Computed values

- orthorhombic HfZrO4 [Pmn2_1], at 20 GPa: DFT-PBE V/N 11.7 Å³ per atom
- ScSbGe2Te2 [P4mm], -0.5% biaxial strain in the (001) plane: DFT-PBEsol (remark: doubtful) near-Fermi-level density of states (DOS, window half-width ≈ 0.2 eV) 0.475 states/eV per atom
- Ti2AlN [P63/mmc], -3% biaxial strain in the (0001) plane: DFT-PBEsol a 2.876 Å, unit-cell parameter c 13.77 Å, crystallographic density D_x 4.607 g/cc, mean NN distance 2.229 Å, shortest N–X distance (X in the first shell) 2.037 Å, maximum first-shell N–neighbour separation r_max 2.037 Å; vs observed: unstrained Ti2AlN (H phase, P63/mmc): a = 2.989, c = 13.614 Å (298 K); unstrained Ti2AlN (hexagonal H phase, P63/mmc): density 4.31 g/cm³ (298 K, calculated from lattice parameters)
- monoclinic CdZn3F8 [C2/m]: revPBE+D3(BJ) hole effective mass m_h* harmonically averaged over directions 2.175 m_0
- hexagonal HfTi5N6 [P-6m2]: DFT-PBE V/N 10.1 Å³ per atom
- tetragonal TiNbN2 [P4/mmm]: MACE-MPA-0 (machine-learned potential) ΔE relative to Pmm2 -91.26 meV per atom
- monoclinic CoNiO2 [P2/m], under biaxial strain of +2.4% in the (001) plane: DFT (LDA) maximum first-shell Co–neighbour separation r_max 2.089 Å, perpendicular strain ε_⊥ along the (001) normal -2.021 %
- rhombohedral PbHgF3 [R3c]: DFT-r2SCAN near-Fermi-level density of states (DOS, window half-width ≈ 0.2 eV) 0.543 states/eV per atom
- wurtzite GaAs [P63mc]: DFT-PBEsol minimum optical phonon frequency ω_min at the Γ point (imaginary modes negative) 53.11 cm-1
- NiAs-type BaO, under biaxial strain of -0.5% in the (0001) plane: DFT-PBE a 3.793 Å, unit-cell parameter c 6.653 Å, crystallographic density D_x 6.144 g/cc, mean NN distance 2.750 Å, shortest Ba–X distance (X in the first shell) 2.750 Å, maximum first-shell Ba–neighbour separation r_max 2.750 Å; vs observed: unstrained BaO (Fm-3m): density 5.992 g/cm³
- Na3NbO8 [I-42m]: SevenNet-0 (machine-learned potential) minimum optical phonon frequency ω_min at the Γ point (imaginary modes negative) -55.48 cm-1
- monoclinic Mg2CdCaSe4 [Cm], under biaxial strain of +3% in the (001) plane: SevenNet-l3i5 (machine-learned potential) V/N 30.4 Å³ per atom
- rhombohedral Mg2PCl [R3m]: PBE+D3(BJ) bulk modulus 35 GPa
- monoclinic HfTiGeSi3 [C2]: DFT-PBEsol shortest Ge–X distance (X in the first shell) 2.591 Å, maximum first-shell Ge–neighbour separation r_max 3.312 Å
- In3P2Sb [Imm2]: DFT-PBEsol G_H 27.59 GPa, modulus of elasticity (Hill average) 71.25 GPa, Poisson's ratio (Voigt–Reuss–Hill average) 0.291, empirical Vickers hardness estimate 4.166 GPa, longitudinal sound speed in the polycrystalline material 4.249 km s⁻¹, S-wave velocity of the polycrystalline material 2.305 km s⁻¹
- tetragonal Eu2CoIn8 [P4/mmm]: PBE+U a 4.693 Å, unit-cell parameter c 12.57 Å
- PbZnSeTe [Fmmm]: DFT (LDA) near-Fermi-level density of states (DOS, window half-width ≈ 0.2 eV) 0.349 states/eV per atom
- trigonal W4Se5Te3 [P3m1]: DFT (LDA) electron effective mass 0.55 m_0
- cristobalite-type GeO2 [P4_12_12], under biaxial strain of +2% in the (001) plane: DFT-PBE E(ε) − E(0) 1.312 meV per atom, direction-averaged in-plane stress σ_ip (positive for tension) 0.847 GPa
- trigonal Ru2CoAl3 [P-3m1]: rev-vdW-DF2 near-Fermi-level density of states (DOS, window half-width ≈ 0.2 eV) 0.675 states/eV per atom
- monoclinic SnPtCo2O4 [C2/m]: DFT-PBEsol ΔE_f -1.05 eV per atom
- rhombohedral In2ClBr [R-3m]: WC bulk modulus 24 GPa
- tetragonal GdBi2O4I [P4/mmm], at 4 GPa: PET-OMat-S (machine-learned potential) V/N 18.1 Å³ per atom; vs observed: GdBi2O4I (P4/mmm) at ambient pressure: volume 18.45 Å³/atom (diffraction)
- tetragonal Ca4AlBi [P4mm]: DFT-PBE (remark: without LO-TO splitting) highest optical phonon frequency at Γ 211 cm-1
- rhombohedral CrZrCN [R3m]: PET-OMat-S (machine-learned potential) (remark: not the ground state) bulk modulus 232 GPa
- AlSb [Pmmn], -1.6% biaxial strain in the (100) plane: DFT-PBE (remark: without LO-TO splitting) highest optical phonon frequency at Γ 222 cm-1; vs observed: unstrained AlSb (F-43m): highest zone-centre phonon 319 cm⁻¹ (infrared reststrahlen reflectivity)
- ZnSe, under uniaxial strain of +1.2% in the [110] direction: GLLB-SC electron effective mass 0.12 m_0; vs observed: unstrained ZnSe (F-43m): electron mass 0.16 m_e (298 K, density-of-states)
- Cr3FeSi4 [R3]: RPBE near-Fermi-level density of states (DOS, window half-width ≈ 0.2 eV) 0.704 states/eV per atom, DOS spin polarization near E_F -8.04 %, maximum atom-resolved spin moment 0.866 μ_B
- rhombohedral BiCrO3 [R32]: DFT-r2SCAN bulk modulus 158 GPa
- rhombohedral PbBi [R-3m]: PET-MAD-S 1.6 (machine-learned potential) ΔE_f 0.11 eV per atom
- trigonal Mg2Cd4S5Se [P3m1]: PET-OMat-S (machine-learned potential) G_H 17.24 GPa, modulus of elasticity (Hill average) 46.55 GPa, elastic stiffness coefficient c11 75.62 GPa, elastic stiffness coefficient c12 42.73 GPa, elastic stiffness coefficient c13 36.88 GPa, elastic stiffness coefficient c33 82.30 GPa
- Li2ZrF6 [P-31m]: GW (G0W0 from PBE) theoretical E_g^dir 11.05 eV